{"compound": "In2S2Te", "space_group": "R3m", "method": "rev-vdW-DF2", "energy of formation [eV/atom]": -0.46}
{"compound": "CuV5", "space_group": "P4/mmm", "method": "GGA-PBEsol", "lowest optical phonon at the zone centre (negative if imaginary) [cm⁻¹]": 93.69}
{"compound": "WN", "space_group": "P63/mmc", "method": "r2SCAN-L", "volume [Å³/atom]": 10.2, "experiment": "WN (P-6m2): volume = 10.23 Å³/atom (diffraction)"}
{"compound": "Rb5RhTeO2", "space_group": "P4/mmm", "system": "on the lattice of Rb5RhSeO2", "method": "SevenNet-l3i5+D3(BJ) (machine-learned potential)", "shear modulus (Hill average) [GPa]": 10.17, "Young's modulus (Hill average) [GPa]": 27.09, "elastic constant C11 [GPa]": 44.92, "elastic constant C12 [GPa]": 11.14, "elastic constant C13 [GPa]": 17.05, "elastic constant C33 [GPa]": 67.94}
{"compound": "ScB3N4", "space_group": "Cm", "method": "r2SCAN+rVV10", "theoretical smallest direct gap [eV]": 0.594}
{"compound": "Pb2Sn2SeS3", "space_group": "Cmmm", "system": "+1% uniaxial strain along [001], other dimensions held", "method": "r²SCAN", "energy relative to the unstrained cell [meV/atom]": 0.723, "uniaxial stress, positive in tension [GPa]": 0.905}
{"compound": "AgInS2O8", "space_group": "C2/m", "method": "GGA-PBEsol", "onset of strong absorption (10 per μm) [eV]": 5.218, "reflectance at 589 nm [%]": 8.403, "refractive index at 589 nm": 1.816, "extinction coefficient at 589 nm": 0.000, "refractive index at 193 nm": 2.033, "extinction coefficient at 193 nm": 0.401}
{"compound": "Hg2AuAg3O8", "space_group": "P-1", "system": "uniaxial ε_[100] = +2%, ε⊥ = 0", "method": "SevenNet-0 (machine-learned potential)", "energy relative to the unstrained cell [meV/atom]": 1.859, "uniaxial stress, positive in tension [GPa]": 2.116}
{"compound": "Zr8Ru3Zn", "space_group": "P4/mmm", "method": "GGA-PBEsol", "elastic constant C33 [GPa]": 175.3, "elastic constant C44 [GPa]": 66.76, "Poisson's ratio (Hill average)": 0.311, "longitudinal speed of sound in a polycrystal [km/s]": 5.164, "transverse speed of sound in a polycrystal [km/s]": 2.707, "elastic Debye temperature [K]": 339.1}
{"compound": "W2Ti3", "space_group": "R-3m", "method": "r²SCAN", "energy of formation [eV/atom]": 0.00}
{"compound": "InSb2Se4", "space_group": "C2/m", "system": "47% unlike-species pairs, C2/m ordering", "method": "optB88-vdW", "remark": "doubtful: it includes the strain energy of another functional's geometry", "energy of formation [eV/atom]": -0.33}
{"compound": "C6H2B2F2Se4", "space_group": "P-1", "method": "PET-MAD-S 1.6+D3(BJ) (machine-learned potential)", "remark": "without LO-TO splitting", "top optical phonon [cm-1]": 3127}
{"compound": "MnKFrF5", "space_group": "Pmmm", "system": "sheared by +5.4% between the [001] and [100] axes", "method": "HSE", "largest spin moment on one atom [μB]": 3.461, "energy relative to the unstrained cell [meV/atom]": 2.343, "shear stress [GPa]": 0.678}
{"compound": "Au3AgIn3Sb2", "space_group": "I-4m2", "system": "-2% biaxial strain in the (110) plane", "method": "HSE", "density of states within about 0.2 eV of the Fermi level [states/eV per atom]": 0.234, "mean in-plane stress, positive in tension [GPa]": -1.453}
{"compound": "InGaS2Se", "space_group": "Cm", "method": "GGA-PBEsol", "shear modulus (Hill average) [GPa]": 15.48, "Young's modulus (Hill average) [GPa]": 39.50, "Poisson's ratio (Hill average)": 0.276, "longitudinal speed of sound in a polycrystal [km/s]": 3.344, "transverse speed of sound in a polycrystal [km/s]": 1.860}
{"compound": "silver(II) fluoride (AgF2)", "space_group": "Cmce", "system": "+1.5% biaxial strain parallel to (010)", "method": "DFT-LDA", "density of states within about 0.2 eV of the Fermi level [states/eV per atom]": 0.556, "energy relative to the unstrained cell [meV/atom]": 2.936, "mean in-plane stress, positive in tension [GPa]": 2.505}
{"compound": "SnAu3Mg4", "space_group": "R-3m", "method": "WC", "density of states within about 0.2 eV of the Fermi level [states/eV per atom]": 0.305}
{"compound": "H3Se2", "space_group": "P1", "system": "at 4 GPa", "method": "r2SCAN+D3(BJ)", "theoretical band gap [eV]": 1.87}
{"compound": "YAuTe2", "space_group": "P-3m1", "method": "AM05", "remark": "doubtful: the cell is unstable against strain in DFT", "bulk modulus [GPa]": 70}
{"compound": "IrPb2O4", "space_group": "P4/mmm", "system": "using the Ba2IrO4 cell parameters", "method": "GGA-PBEsol", "density of states within about 0.4 eV of the Fermi level [states/eV per atom]": 0.491, "largest spin moment on one atom [μB]": 1.417}
{"compound": "delafossite copper indium oxide", "space_group": "R-3m", "method": "GGA-PBEsol", "mean electron mass [m_e]": 0.50}
{"compound": "AgCr2Se4", "space_group": "Fd-3m", "system": "parallel (FM) spin order", "method": "HSE", "net moment [μB/atom]": 0.77}
{"compound": "ReMoS4", "space_group": "P21/m", "method": "r2SCAN+D3(BJ)", "density [g/cm³]": 6.262, "mean distance to the nearest neighbour [Å]": 2.382, "lattice constant a [Å]": 5.682, "lattice constant b [Å]": 3.167, "lattice constant c [Å]": 12.17, "β of the conventional cell [°]": 96.53}
{"compound": "C17H15NO4", "space_group": "P1", "method": "TM", "theoretical smallest direct gap [eV]": 2.412}
{"compound": "Cu3YLa2O6", "space_group": "C2/m", "system": "(001) plane strained biaxially by +3%, remaining dimensions unchanged", "method": "DFT-LDA", "theoretical band gap [eV]": 2.50}
{"compound": "C16H4Cl4P4", "space_group": "P-1", "method": "rVV10", "energy of formation [eV/atom]": 0.08}
{"compound": "VWSi3C5", "space_group": "P3m1", "method": "PET-OMat-S (machine-learned potential)", "shear modulus (Hill average) [GPa]": 97.32, "Young's modulus (Hill average) [GPa]": 252.1, "elastic constant C11 [GPa]": 362.2, "elastic constant C12 [GPa]": 132.5, "elastic constant C13 [GPa]": 104.6, "elastic constant C33 [GPa]": 443.2}
{"compound": "W3MoO12", "space_group": "I4mm", "method": "WC", "energy of formation [eV/atom]": -2.14}
{"compound": "C10H8As3O6V", "space_group": "C2", "method": "HSE06+D3", "remark": "doubtful: it relaxed to a cell whose proportions differ from the given one's by over 8%", "theoretical band gap [eV]": 2.90}
{"compound": "Ca3WO6", "space_group": "P21/c", "method": "HSE", "theoretical band gap [eV]": 4.72, "experiment": "band gap = 3.6 eV (powder, diffuse reflectance)"}
{"compound": "ZnCd3MgS3Se2", "space_group": "P1", "system": "47% unlike-species pairs, P1 ordering", "method": "SevenNet-0 (machine-learned potential)", "energy of formation [eV/atom]": -0.80}
{"compound": "Ba4BiI5", "space_group": "Immm", "method": "PET-OMat-S+D3(BJ) (machine-learned potential)", "remark": "without LO-TO splitting", "top optical phonon [cm-1]": 115}